DFT results

According to DFT (r2SCAN), Cl substituting for B in AlB2-type VB2 [P6/mmm] (1 in 16) has a density of states within about 0.4 eV of the Fermi level of 0.431 states/eV per atom. At the DFT-PBEsol level, the (101) surface of Hf3Ge2 [P4/mbm] (8.1 Å film) shows a calculated band gap of 0.00 eV. When bulk Hf3Ge2 (P4/mbm) is measured, the band gap is 0 eV (metallic, no gap). At the DFT (r2SCAN) level, RhCr [P4/mmm, tetragonal] shows a volume of 12.6 Å³/atom. At the PET-OMat-S (machine-learned potential) level, CaSiN2 [I-42d] shows a lowest optical phonon at the zone centre (negative if imaginary) of 145.9 cm⁻¹. At the DFT (r2SCAN) level, Fe substituting for Ag in AgGaTe2 [I-42d] (1 in 8) shows a substitution energy of 0.88 eV. At the hybrid DFT (HSE06) level, cadmium substituting for silver (CdAg) in Ag₂GeS₂Te [Imm2, orthorhombic] (doped with 25% cadmium) shows a calculated widest gap near the Fermi level of 0.410 eV and a calculated gap between filled and empty levels of 0.000 eV. According to DFT (LDA), a (100)-oriented GaRhZr₄ surface [I422, tetragonal] (16.6 Å thick) has a density of states within about 0.2 eV of the Fermi level of 1.041 states/eV per atom. At the DFT (r2SCAN) level, the (101) surface of MoCo3Al2 [P4/mmm] (13.1 Å film) shows a density of states within about 0.2 eV of the Fermi level of 0.543 states/eV per atom. According to DFT (LDA), the (11-20) surface of ScTlGeCl6 [P312] (6.7 Å film) has an electron affinity of 3.72 eV. At the DFT (r2SCAN) level, a (101̄0)-oriented AlNi₄Hf₂Mg surface [P3̄m1, trigonal] (7.1 Å thick) shows a surface energy of 2.45 J/m2. According to r2SCAN+D3(BJ), chlorine substituting for sulfur (Cl_S) (site 2 of 3) in ordered VPtS₁.₅Se₂.₅ [Cm, monoclinic] (1-in-6 replacement) has a lattice constant a of 23.73 Å, a lattice constant b of 3.534 Å, a lattice constant c of 5.948 Å, a mean distance from the doped site to its 3 nearest neighbours of 2.502 Å and a change in volume per atom of 0.899 %. At the AM05 level, PdNbGe [P6̄2m, hexagonal] shows a density of states within about 0.4 eV of the Fermi level of 0.721 states/eV per atom. According to DFT-PBEsol, Nb₈Ta [Immm, orthorhombic] has a calculated band gap of 0.00 eV. According to hybrid DFT (HSE06), phosphorus substituting for oxygen (PO) (site 2 of 2) in fergusonite NbLaO₄ [C2/c, monoclinic] (1-in-16 replacement) (remark: doubtful) has a calculated widest gap near the Fermi level of 1.578 eV. Experiment gives NbLaO4 (C2/c) an optical gap of 4.35 eV (from a fit that allows for excitons, at an unstated temperature, by diffuse reflectance, on a powder). According to hybrid DFT (HSE06), platinum substituting for indium (PtIn) in In₂Si₂O₇ [Fd3̄m, cubic] (1-in-8 replacement) has a substitution energy of 4.23 eV. At the hybrid DFT (HSE06) level, In₆P₄SbAs [C222, orthorhombic] shows a volume of 27.5 Å³/atom. At the HSE06+D3 level, a sheet of Mo2Se3Te [P2/m] (1 layer) shows a cleavage energy of 0.35 J/m2. At the DFT (r2SCAN) level, the neutral selenium vacancy (VSe) (site 3 of 8) in In₆SSe₈ [Cm, monoclinic] (45 atoms per supercell, pure elements as reference) (remark: doubtful: it includes the strain energy of another functional's geometry) shows a defect formation energy of 1.46 eV. According to DFT (LDA), Sr₃Fe₃Si₂NbO₁₄ [P321, trigonal] (remark: not the ground state) has a calculated widest gap near the Fermi level of 0.588 eV and a calculated gap between filled and empty levels of 0.588 eV. At the DFT-PBEsol level, La substituting for Y in Mg3Y3CuZnAl [P-6] (1 in 9) shows a density of states within about 0.4 eV of the Fermi level of 0.773 states/eV per atom. According to SevenNet-l3i5 (machine-learned potential), Nb2TiC3 [C2/m] has a lowest optical phonon at the zone centre (negative if imaginary) of 140.8 cm⁻¹. According to DFT (r2SCAN), the (100) surface of CaAg3In [I4mm] (6.2 Å film) has a density of states within about 0.2 eV of the Fermi level of 0.538 states/eV per atom. At the DFT-PBEsol level, ordered Hf₀.₅Ti₁.₅CoAu [Cm, monoclinic] shows a calculated band gap of 0.00 eV. At the HSE03 level, a (311)-oriented Ir surface (3.5 Å thick) shows a calculated band gap of 0.00 eV. When bulk Ir (fcc, Fm-3m) is measured, the band gap is 0 eV (a metal, no gap).